At the DFT (r2SCAN) level, polar orthorhombic (Pca21) HfO2 with Ce on 6.25% of the cation sites (zero pressure, one Hf30Ce2O64 SQS) shows a cell parameter a of 5.268 Å, a unit-cell dimension along the b axis of 5.058 Å and a lattice constant c of 5.089 Å.
At the r2SCAN+rVV10 level, wurtzite Al0.75Sc0.25N alloyed with Zn at 2.08% of the metal sites and O at 2.08% of the non-metal sites (zero pressure, one Al35Sc12ZnN47O SQS) (remark: not checked against measurements) shows a cell parameter a of 3.219 Å and a lattice constant c of 5.013 Å.
According to DFT (r2SCAN), Dy-doped layered hexagonal AlN (16.7% of cation sites, layers held flat) (zero pressure, one Al40Dy8N48 SQS) (remark: not checked against measurements) has a cell parameter a of 3.413 Å and a lattice constant c of 4.369 Å.
According to hybrid DFT (HSE06), wurtzite AlN with Sr on 12.5% of the cation sites and Ge on 12.5% of the cation sites (stress-free, one quasi-random Al36Sr6Ge6N48 cell) (remark: not checked against measurements) has a cell parameter a of 3.212 Å and a lattice constant c of 5.147 Å.
At the DFT (PBEsol) level, (Li, In)-codoped w-ZnO with Li on 16.7% and In on 16.7% of cation sites (zero pressure, one Zn32Li8In8O48 SQS) (remark: not checked against measurements) shows a cell parameter a of 3.285 Å and a lattice constant c of 5.174 Å.
According to DFT (PBEsol), zinc blende AlN with B on 6.25% of the cation sites (stress-free, one quasi-random Al45B3N48 cell) (remark: not checked against measurements) has a cell parameter a of 4.331 Å.
According to hybrid DFT (HSE06), polar orthorhombic (Pca21) ZrO2 with Y on 3.12% of the cation sites and F on 1.56% of the anion sites (stress-free, one quasi-random Zr31YO63F cell) (remark: not checked against measurements) has a cell parameter a of 5.276 Å, a unit-cell dimension along the b axis of 5.066 Å and a lattice constant c of 5.096 Å.
In the lab, YPdAl (P-62m) shows a = 7.22, c = 3.943 Å (300 K, X-ray powder diffraction). According to DFT (r2SCAN), hexagonal YPdAl in P-62m has a unit-cell edge length a of 7.167 Å and a lattice parameter c of 4.020 Å.